Simulation summary

| Compound | Space group | System | Functional | Remark | Result | experiment |
|---|---|---|---|---|---|---|
| Sc3Mg2In | P-3m1 | element: Mg | a learned potential, harmonic, on a structure that the potential relaxed and DFT didn't | - | wavenumber of the lowest-lying q = 0 optical phonon computed with an ML potential (negative for an unstable mode) 98 cm^-1; ω_max(Γ) (MLIP, no LO-TO splitting) 268 cm^-1; lowest vibrational wavenumber among modes that double the unit cell (machine-learned force field, negative when imaginary) 52 cm^-1; imaginary soft-mode frequency from an ML potential (most negative value, 0 if none) 0 cm^-1; maximum phonon frequency (machine-learning potential) 286 cm^-1; ⟨ωph⟩ (ML potential) 174 cm^-1 | - |
| CrBr2 | C2/m | - | r²SCAN+rVV10 | - | net magnetic moment μ 0.00 μB per atom | - |
| Hf2CP | P63/mmc | - | r2SCAN | - | room-temperature resistivity 25.7 uOhm cm | - |
| NaNbTe2 | R3m | gap: G0W0, wavelength: 1064, thickness: 500 | an independent-particle absorption spectrum (r²SCAN, shifted to G0W0's gap) | on G0W0's gap | α at λ = 1064 nm 9.56 per μm; theoretical maximum solar cell efficiency for a film 500 nm thick 19.3 %; index of refraction at 1064 nm 4.49; Δn at 1064 nm 1.840 | - |
| TaNb2 | I4/mmm | - | isotropic Eliashberg theory in PBEsol | - | superconducting transition temperature from isotropic Eliashberg theory 11.0 K | - |
| CdGaAlTe4 | I-4 | - | r²SCAN+rVV10 | without LO-TO splitting | top zone-centre optical mode 316 cm^-1 | - |
| La2TlH2 | I4/mmm | - | r2SCAN | - | room-temperature resistivity 54.1 uOhm cm | - |
| KAsH2 | C2 | - | HSE06 | - | computed min. direct gap 2.95 eV | - |
| Ca2SnO4 (calcium orthostannate) | Pbam | - | r2SCAN | - | average volume per atom 13.0 Å³/atom | volume = 13.02 Å³/atom (diffraction) |
| YTeSe | P4/nmm | - | r2SCAN | - | transparency bandwidth above the lowest plasmon energy 0.00 eV; width of the energy window where the principal components of Re ε differ in sign 1.61 eV; CIELAB chroma 17; color coordinate L* 57; CIE a* 17; b* component in CIE L*a*b* color space -2 | - |
| alpha-sodium antimony disulfide | - | temperature: 300, bands: hse06, carriers: holes, doping: 19 | strained cells' levels (r²SCAN, without spin-orbit coupling) | - | hole deformation potential 1.9 eV | - |
| LiCu3Zn2 | P-3m1 | - | r2SCAN | - | theoretical density 7.43 g/cc; decomposition energy ΔEd (compound minus competing phases) 23 meV atom⁻¹; cohesive energy per atom 2.80 eV per atom; electronic density of states at the Fermi level N(EF) 0.26 per eV per atom | - |
| layered hexagonal aluminum nitride | P63/mmc | - | r²SCAN+rVV10 | - | average volume per atom 9.7 Å³/atom | AlN (P63mc): volume = 10.43 Å³/atom (diffraction) |
| Pt4Be3B | R3 | - | a learned potential, on a structure that the potential relaxed and DFT didn't | - | MLIP-relaxed volume (no DFT relaxation) 11.46 Å³/atom; formation energy from a machine-learning potential on its own relaxed structure without DFT relaxation -0.446 eV per atom; machine-learned force field energy above the hull of competing phases (MLFF-optimised geometry, not optimised by DFT) 167 meV atom⁻¹ | - |
| HoNbO4 | C2/c | - | a learned potential, at 300 K with vibrations, on a structure that the potential relaxed and DFT didn't | - | volume at 300 K from a machine-learned potential including vibrational effects 12.19 Å³/atom | - |
| BeO | P42/mnm | temperature: 300, bands: hse06, carriers: holes, doping: 19 | phonons at Γ and the response to a field (r²SCAN) | - | static dielectric constant εs (AMSET input) 6.8; effective polar phonon energy 135 meV | - |
| Ag3MoO3F3 | R3 | - | DD-r²SCANH with spin-orbit coupling | - | computed bandgap energy 4.03 eV | - |
| SbTeI | C2/m | - | r²SCAN+D4 | - | theoretical density 5.74 g/cc; decomposition energy ΔEd (compound minus competing phases) -24 meV atom⁻¹ | SbTeI (orthorhombic): density = 5.96 g/cm³ (X-ray density) |
| Sr3SnTe4 | Pm-3m | - | the Wannier-Mott model (on r²SCAN's masses and permittivity) | - | a_exc (Wannier-Mott) 109.6 angstrom; Wannier-Mott exciton binding energy 0.006 eV | - |
| WOBr3 | Immm | - | r2SCAN | - | average volume per atom 27.0 Å³/atom | - |
| BaYInTe3 | Imm2 | - | PBE | - | CBM effective mass 0.63 mₑ | - |
| BaCaO2 | R-3m | - | r2SCAN | - | m*e along the lightest axis 0.51 mₑ; heaviest principal electron mass 0.64 mₑ; electron density-of-states effective mass 1.28 mₑ; energy of the next band above the CBM at the same k-point, relative to the CBM 3.90 eV; smallest splitting between the lowest and next conduction bands near the conduction band minimum 3.73 eV; smallest principal effective mass of holes 1.72 mₑ | - |
| ScZr | C2/m | - | PBEsol, quasi-harmonic to first order | - | αL (directional mean, 300 K, PBEsol) 6.9 ×10⁻⁶ K⁻¹; average linear thermal expansion coefficient from 300 to 1000 K calculated with PBEsol 7.4 ×10⁻⁶ K⁻¹; PBEsol Grüneisen parameter γ at 300 K 0.89 | - |
| Cs2S2O6 (cesium dithionate) | P63mc | - | r²SCAN+rVV10 | - | theoretical density 3.68 g/cc; decomposition energy ΔEd (compound minus competing phases) 21 meV atom⁻¹; cohesive energy per atom 4.31 eV per atom | Cs2S2O6 (hexagonal): density = 3.503 g/cm³ (293 K, X-ray) |